Computed values

## SnO2 (space group P3221), (0001) surface, 10.6 Å film
WC results
ionization energy: 7.51 eV
experimental value: SnO2 (rutile, P42/mnm): ionisation energy = 8.5 eV

## tetragonal Ag1 F2 Li1 (space group I-42d, no. 122), (110) surface plane, film 7.3 angstroms in thickness
PBE results
ionization energy: 6.29 eV

## cubic Ru1 Se2 (space group Pa-3, no. 205), (001) surface plane, film 5.9 angstroms in thickness
PBE results
ionization energy: 4.77 eV

## CdZn2S2Se (space group Imm2), (100) surface, 4.0 Å film
revPBE results
ionization energy: 5.64 eV

## brookite TiO2 (space group Pbca, no. 61), (010) surface plane, film 9.3 angstroms in thickness
LDA results
ionization energy: 8.22 eV
experimental value: TiO2 (phase not stated): ionisation energy = 7.3 eV

## tetragonal ordered Ge0.5Si0.5O2 (space group P-421m, no. 113), (100) surface plane, film 4.4 angstroms in thickness
PBEsol results
ionization energy: 7.76 eV

## S2 Sn1, neutral S-on-Sn antisite defect (S(Sn)) in a sheet, 36-atom supercell
PBE+D3 results
ionization energy: 6.94 eV

## tetragonal As2 Ge1 Mg1 (space group I-42d, no. 122), (110) surface plane, film 10.6 angstroms in thickness
r2SCAN results
ionization energy: 5.44 eV

## rhombohedral Al1 Ga1 N1 P1 (space group R3m, no. 160), (11-20) surface plane, film 7.1 angstroms in thickness
HSEsol results
ionization energy: 5.94 eV

## CdSiAs2, (11-20) film, about 8 Å thick (on the ordered crystal's own axes), with Sb for the outermost As
PW91 results
ionization energy: 4.58 eV

## monoclinic Pt1 Se4 Sn1 (space group C2/m, no. 12), freestanding sheet, N = 2 layers
rev-vdW-DF2 results
ionization energy: 5.55 eV

## alpha-TeI, freestanding sheet, N = 2 layers
PBE+D3(BJ) results
ionization energy: 5.38 eV

## cubic Ba2 Si1 (space group Fm-3m, no. 225), (111) surface plane, film 9.3 angstroms in thickness
r2SCAN results
ionization energy: 2.01 eV

## monoclinic ordered Cd0.5Zn0.5Cl2 (space group P2/m, no. 10), freestanding sheet, N = 2 layers
PBE0@PBE results
ionization energy: 9.21 eV

## S2 W1, freestanding sheet
PBEsol results
ionization energy: 5.70 eV

## Sb2 Te3, freestanding sheet
HSE06 results
ionization energy: 5.41 eV